molybdenum mononitride in F-43m was studied in DFT (LDA), where its enthalpy of formation equals -0.63 eV atom⁻¹. Experimentally, MoN (phase not stated) has a formation enthalpy of -70 kJ/mol.

Within DFT-r2SCAN, the barium titanium tin oxide Ba2TiSnO6 in Pmm2 (-0.8% [001] uniaxial strain) is found to have an energy relative to the unstrained structure of 0.574 meV per atom and a longitudinal stress in uniaxial tension (+) or compression (−) of -1.442 GPa.

Within DFT-PBEsol, Cu2Rb2Cl3Br3 in Cm (+2% [100] uniaxial strain) is found to have a first-shell Cl bond distance (max.) of 2.491 angstrom.

Within PET-OMAD-S (machine-learned potential), cadmium diarsenide in I4122 is found to have an enthalpy of formation of -0.04 eV atom⁻¹. In the lab, it shows a formation enthalpy of -23.4 kJ/mol (emf of a molten-salt cell).

NaLiSO4 in P63 was studied in MACE-MPA-0 (machine-learned potential), where its atomic volume equals 13.5 Å³ per atom. Measurements on NaLiSO4 (P31c) find a volume of 11.83 Å³/atom (296 K, diffraction).

rocksalt germanium(II) selenide was studied in DFT-r2SCAN, where its mass per unit volume equals 5.684 g cm⁻³, its average nearest-neighbour interatomic distance equals 2.808 angstrom, its lattice constant a equals 5.616 angstrom and its ⟨d⟩ from the Se site to its 6 NNs equals 2.808 angstrom. Experimentally, it has a = 5.73 Å (high-temperature cubic B1). Experimentally, GeSe (orthorhombic, Pnma) has a density of 5.6 g/cm³ (298 K).

Pt2GeSi in Pmc21 was studied in DFT-PBEsol, where its mean density of states in a window of roughly ±0.2 eV centred on E_F equals 0.233 states/eV per atom.

Within DFT-PBEsol, molybdenum monoarsenide in I41md (with the lattice vectors of NbAs) is found to have an average nearest-neighbour interatomic distance of 2.606 angstrom and a ⟨d⟩ from the Mo site to its 6 NNs of 2.607 angstrom.

A nanosheet of iron rhodium oxide FeRhO4 was studied in DFT (LDA), where its workfunction equals 7.43 eV.

Within DFT-PBE, MgInAlO4 in R3m (+2% uniaxial strain along [1-100], other dimensions held) is found to have a calculated energy gap of 2.53 eV.

H2HgSiO4 in Pmc21 was studied in DFT-PBEsol, where its enthalpy of formation equals -1.42 eV atom⁻¹.

Sn2SSe in R-3m was studied in DFT-PBE, where its bulk modulus B equals 51 GPa.

Within vdW-DF, the magnesium calcium mercury oxide Mg2CaHgO4 in R3m is found to have a harmonic mean of the directional hole effective masses of 1.440 m_e.

the lead tin sulfide PbSnS2 in R-3m (with the lattice vectors of PbSnSe2) was studied in DFT-PBE, where its calculated smallest valence-to-conduction band gap at the same k-point equals 0.343 eV.

Within DFT-PBE, the niobium ruthenium oxide NbRu3O8 in Cmmm (biaxially strained by +2% in the (100) plane) is found to have an atomic volume of 11.3 Å³ per atom.

the barium zirconium tin oxide Ba2ZrSnO6 in P4/mmm ((001) in-plane biaxial strain of +1%, no out-of-plane cell relaxation) was studied in HSE06@PBE, where its calculated energy gap equals 3.77 eV. When unstrained BaZr0.5Sn0.5O3 (alloy, Pm-3m) is measured, the band gap is 4.2 eV (UV-vis diffuse reflectance at room temperature).